Calculated properties

Formula & Space group & Case & experimental value & Theory & Remark & Result \\
\hline
BeZnSeTe & No. 156 & - & - & LDA & - & hole conductivity effective mass (directional harmonic mean) 0.322 m_e \\
Cu3Au-type Mg$_{3}$In & - & - & - & HISS & - & wavenumber of the lowest-lying optical phonon at the Brillouin zone centre (negative if imaginary) 130.9 cm-1 \\
AgPS & No. 62 & +2.4% (001) biaxial strain, out-of-plane dimension fixed & - & HSE06 & - & calculated band-gap energy 0.84 eV \\
NaBiHf$_{2}$O$_{6}$ & No. 44 & +1% axial strain in the [001] direction & - & HSE06 & - & d$_{max}$ from Bi to its first coordination shell 2.706 Å; average transverse strain -0.233 % \\
LaIrSn$_{3}$ & No. 107 & - & - & PBEsol & - & wavenumber of the lowest-lying optical phonon at the Brillouin zone centre (negative if imaginary) 61.76 cm-1; ρ$_{ab}$ (phonon-limited, 300 K) 35.69 μΩ-cm; phonon-limited electrical resistivity ρ$_{c}$ at 300 K 28.20 μΩ-cm; electron-phonon coupling parameter 0.292; electronic mean free path at T = 300 K 8.547 nm \\
K$_{2}$NaRhI$_{4}$Br$_{2}$ & No. 12 & - & - & DD-r2SCANH & - & calculated direct gap E$_{g}$,dir 3.492 eV \\
HP-LaPdSn & - & uniaxial [11$\bar{2}$0] strain of +4.5%, laterally clamped & - & r2SCAN & - & wavenumber of the lowest-lying optical phonon at the Brillouin zone centre (negative if imaginary) 59.63 cm-1 \\
Hf$_{2}$Sn$_{3}$S$_{10}$ & No. 164 & +3.6% shear deformation between [11$\bar{2}$0] and [0001] & - & rVV10 & without LO-TO splitting & highest optical phonon frequency at Γ 338 cm-1 \\
YAl$_{2}$ & No. 191 & - & - & HSE06 & - & wavenumber of the lowest-lying optical phonon at the Brillouin zone centre (negative if imaginary) 162.9 cm-1 \\
CdZnSeTe & No. 24 & 4 GPa & - & DD-r2SCANH & - & calculated direct gap E$_{g}$,dir 2.054 eV \\
CuAlTe$_{2}$ & No. 6 & 1.5 GPa & - & PET-OMAD-S+D3(BJ) (machine-learned potential) & doubtful & volume 22.2 Å^3/atom \\
rock-salt AlN & - & ε$_{biax}$ = -2.4% in the (001) plane & unstrained AlN (hexagonal, P63mc): static permittivity = 8.5 & AM05 & - & static dielectric constant ε$_{0}$ 17.9 \\
Ba$_{3}$Rh$_{6}$ZnCd$_{2}$ & No. 12 & - & - & r2SCAN & - & mean Zn–neighbor distance (6 nearest neighbors) 2.593 Å; mean Cd–neighbor distance (6 nearest neighbors) 2.684 Å \\
TiAgSn & No. 194 & - & - & MACE-MPA-0 (machine-learned potential) & - & wavenumber of the lowest-lying optical phonon at the Brillouin zone centre (negative if imaginary) 14.59 cm-1 \\
SiGe$_{3}$S$_{4}$Se$_{4}$ & No. 1 & - & - & HSE06 & - & mean Si–neighbor distance (4 nearest neighbors) 2.208 Å \\
KScSeTe & R3m & - & - & PBEsol & - & average ε$_{∞}$ 7.996; isotropically averaged refractive index n(λ → ∞) 2.828 \\
PdIn2 & I4/mcm & - & - & PBEsol & - & mass density 9.293 g cm⁻³; mean NN distance 2.814 Å; a 6.538 Å; unit-cell parameter c 5.619 Å; average distance from the Pd site to its 10 nearest neighbors 2.815 Å \\
ZnS & No. 156 & ε$_{biax}$ = -1.5% in the (10$\bar{1}$0) plane & unstrained ZnS (F-43m): highest zone-centre phonon = 277 cm⁻¹ (Raman scattering at room temperature) & Stillinger-Weber (force field) & without LO-TO splitting & highest optical phonon frequency at Γ 479 cm-1 \\
lithium aluminum diselenide & No. 122 & - & - & r2SCAN & - & formation enthalpy -1.27 eV per atom \\
SrCa$_{3}$O$_{4}$ & No. 221 & - & - & PBEsol & - & formation enthalpy -2.95 eV per atom \\
ZrCl$_{4}$ & No. 121 & 8 GPa & ZrCl4 (P2/c) at ambient pressure: volume = 27.82 Å³/atom (diffraction) & HSE06+D3 & - & volume 23.0 Å^3/atom \\
KTlCu$_{4}$Nb$_{2}$S$_{8}$ & No. 6 & ε$_{biax}$ = +1% in the (100) plane & - & r2SCAN & - & average ε$_{∞}$ 5.549; isotropically averaged refractive index n(λ → ∞) 2.356 \\
Y$_{2}$BiO$_{2}$ & No. 139 & - & - & SevenNet-0 (machine-learned potential) & without LO-TO splitting & highest optical phonon frequency at Γ 425 cm-1 \\
Sn$_{2}$Ge$_{3}$C$_{5}$Si$_{2}$ & No. 1 & - & - & SevenNet-0 (machine-learned potential) & - & volume 14.4 Å^3/atom \\